Simulation summary

DFT (PBEsol) predicts that RbBe2BO3F2 in No. 155 has an atomic volume of 13 Å³ per atom. Measurements on RbBe2BO3F2 (R32) find a volume of 12.53 Å³/atom (293 K, diffraction). PET-OMat-S (machine-learned potential) gives AuFeV2O7 in No. 5 an atomic volume of 14 Å³ per atom. PBE+D3(BJ) gives TaWS4 in No. 187 (-1% (0001) biaxial strain) an atomic volume of 18 Å³ per atom. DFT (PBEsol) gives In2TeS in Ima2 (+1.2% biaxial strain in the (001) plane) an atomic volume of 28 Å³ per atom. MACE-MPA-0 (machine-learned potential) gives Pb2RuTaO6 in No. 123 an atomic volume of 13 Å³ per atom. DFT (PBE) gives Hf4W2BN in No. 164 an atomic volume of 16 Å³ per atom. PET-OMat-S (machine-learned potential) predicts that chromium(III) telluride (Cr2Te3) in No. 148 has an atomic volume of 25 Å³ per atom. Experiment gives Cr2Te3 (P-31c) a volume of 24.27 Å³/atom (diffraction). r2SCAN+D3(BJ) gives K3Au3Bi2 in P-6m2 an atomic volume of 29 Å³ per atom.